Calculated properties

MoVTe₄ in P-6m2, +0.75% isotropic strain within the (0001) plane by rev-vdW-DF2 → out-of-plane strain normal to (0001) -0.686 %
Na₇LiB₄O₁₀ in P1 by PBE+D3 (remark: doubtful: it includes the strain energy of another functional's geometry) → heat of formation -2.16 eV per atom
PdPt₂Ni₃Si₆ in P4mm by optB88-vdW → V/N 13.6 Å³/atom
4H-Ge, +2.4% isotropic strain within the (0001) plane by PET-OMat-S (machine-learned potential) → V/N 25.0 Å³/atom [experiment: unstrained Ge (Fd-3m): volume = 22.64 Å³/atom (298 K, diffraction)]
CsCl-type LaZn in Pm-3m by PBE+D3 → DOS within ~0.2 eV of EF 1.019 states/eV per atom, ⟨vF⟩ 4.292 10⁵ m/s
Na₂H₃CO₄F in P2₁/m, +2% isotropic strain within the (010) plane by SevenNet-0 (machine-learned potential) → total energy per atom referenced to zero strain 2.292 meV per atom, mean in-plane normal stress in the tension-positive convention 1.711 GPa
RuNbN₂ in P3m1, external pressure of 10 GPa by PBEsol → calculated bandgap energy 0.00 eV
NiPt in P3m1, +1.6% biaxial strain in the (11-20) plane by MEAM (force field) → V/N 13.5 Å³/atom
Sr₃HfTi₂O₉ in P4/mmm, external pressure of 12 GPa by r2SCAN (remark: doubtful) → direction-averaged hole mass mh (harmonic mean) 1.209 mₑ
PbSrTi₂O₆ in Amm2 by PBE → calculated bandgap energy 2.26 eV [experiment: Pb0.5Sr0.5TiO3 (alloy): optical gap = 3.55 eV (film)]
wurtzite InP in P6₃mc, external pressure of 1 GPa by HSE06@PBE → calculated direct band gap 1.240 eV [experiment: InP (P63mc): band gap = 1.42 eV (nanostructure, 300 K, photoluminescence)]
EuRhSi in Pnma by PBE+U → heat of formation -0.67 eV per atom
TiSnS2Se2, sheet, +3% biaxial strain in its plane by revPBE (remark: doubtful: it includes the strain energy of another functional's geometry) → total energy per atom referenced to zero strain 3.163 meV per atom
ordered Hf₀.₇₅Zr₀.₂₅O₂ in P-4m2 by GLLB-SC → electron band mass 1.21 mₑ
PrFe₄Co₃O₁₂ in Im-3 by PBE+U → a 7.497 angstrom
BaSnO2 in P4/nmm by GW (G0W0@PBE) → calculated direct band gap 3.010 eV
ScIn₂GaO₆ in R3 by vdW-DF-cx (remark: doubtful: it includes the strain energy of another functional's geometry) → heat of formation -2.36 eV per atom
PbSi₆C₅Ge₂ in R3m by rev-vdW-DF2 → DOS within ~0.4 eV of EF 0.143 states/eV per atom
WTe₂, two-dimensional crystal, -0.8% in-plane biaxial strain by PBEsol → electron affinity χ 3.48 eV
In2Al2N3P in Pmm2, +0.75% biaxial strain in the (001) plane by PBEsol → V/N 14.9 Å³/atom
NbSTe in P-3m1, P3m1-ordered, unlike-pair fraction 25% by rev-vdW-DF2 (remark: doubtful: it includes the strain energy of another functional's geometry) → ΔE relative to the P-6m2 ordered structure (30% unlike pairs) -35.91 meV per atom
1T-SnSe₂ in P-3m1 by LDA → K0 42 GPa
ordered AlP₀.₅Sb₀.₅ in R-3m by PBEsol → V/N 19.3 Å³/atom
fluorite-type CoSi₂ by PBEsol → a 5.312 angstrom, crystallographic density Dx 5.100 g/cm^3, average nearest-neighbor distance ⟨dNN⟩ 2.300 angstrom, d_min(Co–first shell) 2.300 angstrom, largest Co–ligand distance in the first coordination shell 2.300 angstrom [experiment: a = 5.36 Å (fluorite, 298 K), density = 4.954 g/cm³ (cubic)]